Simulation summary

Q: What does r²SCAN give for Y2MnCo2 [Cmce, #64]?
A: The formation energy is -0.06 eV/atom.

Q: What does r²SCAN give for Ti2BN [Cmcm]?
A: The bulk modulus is 241 GPa.

Task: estimate the r²SCAN result for NaZnGe [P-6m2, #187].
Answer: density 4.61 g/cm³, energy above competing phases 26 meV/atom, cohesive energy 2.28 eV/atom and states at Fermi level 0.18 per eV per atom

Task: estimate the PET-MAD, by classical dynamics at 300 K result for nickel digermanide [Cmce, #64] (temperature: 1000).
Answer: linear thermal expansion at 300 K in dynamics under a universal potential 16.8 10⁻⁶/K

Task: estimate the RPA on RPBE's orbitals, for r2SCAN's lowest face result for Ru3AuAl4 [P4/mmm].
Answer: surface energy by the RPA 1.62 J/m²

Task: estimate the r²SCAN result for Ti4Rh4InSb3 [P-43m, #215].
Answer: bulk modulus 147 GPa

Q: What does r2SCAN+rVV10 give for La2CdO2Se2 [P42/nmc]?
A: The formation energy is -2.68 eV/atom.

Q: What does r²SCAN give for the CaPd2Cu (1 0 1) surface [I4/mmm, #139]?
A: The surface energy is 1.01 J/m2.

Q: What does HSE give for AgGaSeS [Cc, #9]?
A: The theoretical least direct gap is 1.85 eV and the theoretical band gap with spin-orbit coupling is 1.83 eV.
Experiment gives AgGaSeS (alloy, I-42d) a band gap of 2.33 eV (nanostructure, UV-vis absorption edge extrapolation).

Task: estimate the r2SCAN+rVV10 result for ThSbSe [P4/nmm].
Answer: density 9.02 g/cm³, cohesive energy 5.42 eV/atom and states at Fermi level 0.434 per eV per atom

Q: What does a search for surface states (r2SCAN) give for pyrochlore erbium stannate (remark: a learned potential puts a cut that couldn't be used 0.39 J/m² lower; 4f levels left out)?
A: The theoretical reach of empty surface states into the gap is 0.77 eV, the theoretical reach of filled surface states into the gap is 1.25 eV and the theoretical part of the gap that surface states fill is 2.03 eV.

Task: estimate the r²SCAN result for LuTiSi [P4/nmm, #129].
Answer: formation energy -0.73 eV/atom